DFT results

CoZnTe2O6 in P21/c, No. 14 by PBE0 → compression modulus 87 GPa
Pb7STe6 in P-1, No. 2, neutral missing Pb atom (site 2 of 4), 28-atom host supercell, chemical potentials taken from the elemental phases by PBEsol → energy of formation 2.04 eV
In2La4O(100) in I4/mmm, No. 139, 4.9-Å-thick slab by r²SCAN → mean density of states in a window of roughly ±0.2 eV centred on EF 0.871 states/eV per atom
CrKS2 in R3m, No. 160, Zn-on-Cr substitution, 1-in-7 replacement by r²SCAN → a 3.646 Å, c-axis length 21.48 Å, average distance from the impurity site to the 6 nearest atoms 2.537 Å, per-atom volume change ΔV/V0 0.550 %
LuSi in P21/m, No. 11 by optPBE-vdW → mean atomic volume 20.2 Å³ per atom
HfLi2Cs2Se4 in C222, No. 21, neutral O interstitial, supercell of 36 atoms by HSE06 → max. displacement of host atoms 1.127 Å
SnCdNa2S4(100) in I-4, No. 82, 12.9-Å-thick slab by sX-LDA → computed VBM–CBM gap 2.47 eV
Pd2Te2SeS, B-on-Se substitution in a sheet, 1-in-4 replacement by PET-MAD-S 1.6 (machine-learned potential) (remark: doubtful: it includes the strain energy of another functional's geometry) → substitutional energy 2.37 eV
CoCr3, (001) thin film, approximately 8 Å thick, {110} in cubic notation by PBEsol (remark: doubtful) → mean density of states in a window of roughly ±0.2 eV centred on EF 1.260 states/eV per atom, near-EF spin polarization 30.91 %, maximum local spin moment 1.323 μB
ordered Mg0.5Zn0.5Ag in Fm-3m, No. 225, Ca-on-Mg substitution, 1-in-8 replacement by PBEsol → substitutional energy 0.26 eV
BiSF in P63mc, No. 186, neutral missing F atom, supercell of 24 atoms by r²SCAN → mean radial displacement of the defect's first coordination shell (positive outward) -0.053 Å, max. displacement of host atoms 0.077 Å
Cd2OSe(100) in Cmc21, No. 36, 9.3-Å-thick slab by HSE06 (remark: doubtful: it includes the strain energy of another functional's geometry) → surface formation energy 0.48 J/m²
FeCo5 in P-3m1 by HSE12s → net spin moment 2.27 μB per atom
GaAlSe2, Bi substituting for Se (next to 3 Ga) in a sheet, 5.56% Bi by vdW-DF2 → computed max. energy gap near EF 1.617 eV, computed E_LUMO − E_HOMO 0.000 eV
Si3Ge2Sn(010) in Cm, No. 8, hydrogen-terminated film, 6.0 Å thick by sX-LDA → electron affinity 3.36 eV
PdNbTi2(110) in P4/mmm, No. 123, 9.0-Å-thick slab by PBEsol → mean density of states in a window of roughly ±0.2 eV centred on EF 1.348 states/eV per atom
IrLiNa2Cl6 in R3, No. 146, neutral missing Ir atom, supercell of 40 atoms by TM → computed max. energy gap near EF 2.209 eV, computed E_LUMO − E_HOMO 0.133 eV
Hf6C in P-31m, neutral Hf vacancy, 28-atom cell, C-rich by PBEsol → energy of formation 3.37 eV
ULiO3(11-20) in R3c, No. 161, 10.8-Å-thick slab by r²SCAN → valence band maximum below the vacuum level 4.30 eV
PtCo in P4/nmm, No. 129 by LDA → mean density of states in a window of roughly ±0.2 eV centred on EF 1.077 states/eV per atom, mean Fermi speed 3.577 10⁵ m/s, near-EF spin polarization -40.79 %, maximum local spin moment 1.747 μB [experimental value: PtCo (P4/mmm): ordered moment = 1.7 μB (for Co, on a powder)]
ordered Cr3Sn0.25Si0.75 in Fm-3, No. 202 by MACE-MPA-0 (machine-learned potential) → mean atomic volume 11.9 Å³ per atom
Ni2HfSi2 in I4/mmm, No. 139, Ge-on-Ni substitution, 1-in-10 replacement by BLYP → mean density of states in a window of roughly ±0.4 eV centred on EF 0.405 states/eV per atom
PdBaO3(10-10) in P63mc, No. 186, 4.9-Å-thick slab by HISS → computed minimum direct energy gap 4.309 eV
Co2RuMo3Si3 in P3m1, No. 156, Ga-on-Si substitution (next to 3 Co, 3 Mo, 1 Ru and 3 Si), 1-in-12 replacement by mBEEF (remark: doubtful: it includes the strain energy of another functional's geometry) → substitutional energy 0.35 eV
ordered YGa1.5Al1.5 in Pmmm, No. 47, neutral missing Y atom, supercell of 32 atoms by PBEsol → mean density of states in a window of roughly ±0.4 eV centred on EF 0.364 states/eV per atom
AlGa3In4Se8 in P-42m, No. 111, neutral Al antisite on the In site, 32-atom host supercell, chemical potentials taken from the elemental phases by LDA (remark: doubtful: it includes the strain energy of another functional's geometry) → energy of formation 0.54 eV
FeMoTi2(110) in P4/mmm, No. 123, 8.5-Å-thick slab by r²SCAN → work function φ 4.40 eV
Zr3S in P1, No. 1, neutral missing Zr atom (13-fold site), 32-atom simulation cell, S-rich chemical potentials by MACE-MPA-0 (machine-learned potential) → energy of formation 0.50 eV
PtTe2 in P63mc by rVV10 → mean atomic volume 27.6 Å³ per atom [experimental value: PtTe2 (P-3m1): volume = 24.43 Å³/atom (diffraction)]
In3Ti2Hf3 in P63/mcm, No. 193, neutral Ne interstitial, 32-atom host supercell, chemical potentials taken from the elemental phases by MS-PBEl (remark: doubtful: it includes the strain energy of another functional's geometry) → energy of formation 4.13 eV
Al3PtRhRu in Amm2, No. 38 by HSE06 → computed VBM–CBM gap 0.00 eV
Sc5C in R-3m, No. 166 by HSE06 (remark: doubtful: it includes the strain energy of another functional's geometry) → formation energy -0.27 eV atom⁻¹